Calculated properties

We ran r²SCAN+D3(BJ) on PtTa2S4Se2 (C2/m) and found that its d_min(Ta–first shell) is 2.475 Å and its distance from Ta to its farthest first-shell neighbor is 2.619 Å.

When YAsSb (No. 129) is calculated with PBEsol+D3(BJ), the D(E) averaged from about 0.4 eV below to about 0.4 eV above E_F is 0.607 states/eV per atom.

When SrCu (No. 194) is calculated with r2SCAN, the bulk modulus B is 26 GPa.

When ScMnPt2 (No. 123) is calculated with PBEsol+SOC, the magnetic moment per atom is 0.97 Bohr magnetons per atom.

When Hf2CrSi6 (No. 21) is calculated with BEEF-vdW, the volume per atom is 14.8 Å3/atom.

We ran PBEsol on YGe3 (No. 63) and found that its volume per atom is 20.0 Å3/atom.

When Sr3NiSb2O9 (No. 164) is calculated with optB88-vdW, the magnetic moment per atom is 0.13 Bohr magnetons per atom.

We ran r2SCAN on Sr2LaTaO6 (No. 148) and found that its elastic stiffness c33 is 190.0 GPa, its elastic stiffness c44 is 37.29 GPa, its Poisson's ratio ν_H in the Hill approximation is 0.339, its polycrystalline P-wave velocity is 5.485 km s⁻¹, its shear sound speed (polycrystalline) is 2.708 km s⁻¹ and its Debye characteristic temperature from elastic data is 364.8 K.

When HfTiN (No. 129) is calculated with HSE06, the elastic stiffness c33 is 308.4 GPa, the elastic stiffness c44 is 135.5 GPa, the Poisson's ratio ν_H in the Hill approximation is 0.242, the polycrystalline P-wave velocity is 6.207 km s⁻¹, the shear sound speed (polycrystalline) is 3.621 km s⁻¹ and the Debye characteristic temperature from elastic data is 501.0 K.

When GaAlNSb (No. 26) is calculated with PBEsol, the Debye characteristic temperature from elastic data is 327.7 K.

When Mg2SiO4 (No. 164) is calculated with PBEsol, the formation energy per atom is -2.87 eV atom⁻¹. Measurements on Mg2SiO4 (Pnma) find a formation enthalpy of -2174 kJ/mol (298 K).

When PbMgSe2 (Pmmn) is calculated with DSH, the calculated minimum direct band gap is 2.027 eV and the median of the optical transition energies is 4.122 eV.

We ran HSE06 on Mg4Au3Ge (No. 166) (remark: doubtful: it includes the strain energy of another functional's geometry) and found that its formation energy per atom is -0.45 eV atom⁻¹.

We ran HSE06 on CrGaB2O6 (R-3) (+2.25% uniaxial strain along [0001]) and found that its calculated E_gap is 5.06 eV.

When Sn3PbO8 (Pm) is calculated with PBEsol, the optical absorption threshold at 10 per micron is 2.397 eV, the 589 nm reflectivity is 19.69 %, the n(589 nm) is 2.537, the optical constant k at λ = 589 nm is 0.355, the n(193 nm) is 2.198 and the optical constant k at λ = 193 nm is 0.554.

We ran PBEsol on Cs2MoF6 (P-3m1) and found that its 589 nm reflectivity is 6.643 %, its n(589 nm) is 1.694, its optical constant k at λ = 589 nm is 0.000 and its n(193 nm) is 1.346.

When Mn3Sn (No. 194) (at 2 GPa) is calculated with PBEsol, the unit-cell parameter a is 5.346 Å, the lattice parameter c is 4.234 Å, the theoretical density is 8.986 g cm⁻³, the mean distance to the closest neighbouring atom is 2.489 Å, the d_min(Sn–first shell) is 2.677 Å and the distance from Sn to its farthest first-shell neighbor is 2.706 Å.

We ran r²SCAN+rVV10 on Ca2NiAu3Ga4 (No. 115) and found that its calculated E_gap is 0.00 eV.

When NaAc2FeS6 (No. 225) is calculated with PBEsol, the bulk modulus B is 74 GPa.

When Au2CdGeTe4 (I-42m) is calculated with PBEsol, the D(E) averaged from about 0.2 eV below to about 0.2 eV above E_F is 0.152 states/eV per atom.

We ran r2SCAN on Sr2Au3Ag4 (No. 69) and found that its D(E) averaged from about 0.2 eV below to about 0.2 eV above E_F is 0.319 states/eV per atom.

When Ba2Cu2PAs (P-6m2) is calculated with PBEsol (remark: doubtful: two programs disagree under PBEsol), the n(193 nm) is 1.479.

We ran PET-OMat-S (machine-learned potential) on Sn3Ge2Si7 (No. 8) and found that its volume per atom is 24.3 Å3/atom.

We ran HSE06 on Ta5Re3 (No. 123) and found that its calculated E_gap is 0.00 eV.

When Hf2VNi3 (No. 166) is calculated with LDA, the formation energy per atom is -0.38 eV atom⁻¹.

When Sr3TiFe2O9 (No. 123) (-1.6% uniaxial strain along [110]) is calculated with r2SCAN, the magnetic moment per atom is 0.53 Bohr magnetons per atom.

When LuPt2Ge2 (No. 139) is calculated with PBEsol, the formation energy per atom is -0.74 eV atom⁻¹.

We ran WC on Cd4Hg3S6Se (R3m) (remark: doubtful: it includes the strain energy of another functional's geometry) and found that its formation energy per atom is -0.49 eV atom⁻¹.

When AgPO3 (R-3) (on the lattice of AgVO3) is calculated with r2SCAN, the mean distance to the closest neighbouring atom is 1.915 Å and the avg. NN distance at the P site (3 neighbors) is 1.799 Å.

When ordered Cs0.5Li0.5O4Br0.5Cl0.5 (No. 160) is calculated with MACE-MPA-0+D3(BJ) (machine-learned potential) (remark: without LO-TO splitting), the highest phonon wavenumber at q = 0 (without LO–TO splitting) is 1023 1/cm.

We ran r2SCAN on BaCoGa6 (No. 123) (at 15 GPa) and found that its relative volume change is -13.59 %.

We ran r2SCAN on Ba2DyBiO6 (Fm-3m) (at 4 GPa) and found that its volume per atom is 15.6 Å3/atom. When Ba2DyBiO6 (Fm-3m) at ambient pressure is measured, the volume is 15.81 Å³/atom (diffraction).